crystal  symmetry  theory  B$_0$ [GPa]  measured
LiAl6Sb6I  Pmn21  r²SCAN+rVV10  45  -
HfTe$_4$  P2$_1$/m, #11  r²SCAN+rVV10  24  -
HgSn12Se24  R-3  r²SCAN+rVV10  30  -
low cristobalite (SiO$_2$)  -  DFT-r2SCAN  15  bulk modulus 16.4 GPa (Hill average of Brillouin-scattering elastic constants)
Zr$_{13}$Nb$_3$N$_{16}$  P$\bar{6}$m2, #187  DFT-r2SCAN  269  -
AlBPN  R3m  r²SCAN+rVV10  178  -
Sr$_2$YN$_2$  R$\bar{3}$m, #166  r²SCAN+rVV10  49  -
GaSbTe  Pbam, #55  r²SCAN+D4  19  -
Li3YSb2  P-3m1  r²SCAN+rVV10  48  -
TcSi$_{23}$O$_{48}$  C2, #5  DFT-r2SCAN  35  -
ScTi$_3$Ni$_3$Pt$_9$  P4/mmm, #123  DFT-r2SCAN  235  -
Ga$_2$TeSe  P6$_3$mc, #186  r²SCAN+rVV10  29  -
Mg$_5$Zr$_2$Rh$_3$  P4/mmm, #123  DFT-r2SCAN  65  -
Gd$_2$IrTe  Cmcm, #63  r²SCAN+rVV10  72  -
NiFeTi$_2$O$_6$  P$\bar{1}$, #2  r²SCAN+U  190  -
PdV$_2$F$_{12}$  P$\bar{1}$, #2  r²SCAN+U+rVV10  25  -